AlN, (110)-oriented film, approximately 11 Å thick by HSE06@PBE → calculated lowest direct bandgap 4.049 eV
Si₃N₄, (0001)-oriented film, roughly 7 Å in thickness, outermost N sites occupied by P by HSE06@PBE → calculated lowest direct bandgap 3.040 eV
trigonal SnO₂(0001) surface (P3₂21), 14.6 Å slab by HSE06@PBE → calculated lowest direct bandgap 3.263 eV [measured: bulk SnO2 (rutile, P42/mnm): band gap = 3.5 eV]
PbF2 (Fm-3m), (111) surface, 10.2 Å film by PBEsol → calculated lowest direct bandgap 4.221 eV [measured: bulk PbF2 (Fm-3m): band gap = 5.84 eV (298 K, reflectance)]
InGa2As3 (Imm2) by HSE06@PBE → calculated lowest direct bandgap 0.964 eV
tetragonal ordered Mg₀.₆Zn₀.₄O(110) surface (I4/mmm), 8.5 Å slab by PBE → calculated lowest direct bandgap 2.543 eV
β-HfNI, 2D form, N = 2 layers by HSE03 → calculated lowest direct bandgap 2.736 eV
monoclinic MgSnO₂ (P2₁/m) by r2SCAN → calculated lowest direct bandgap 2.613 eV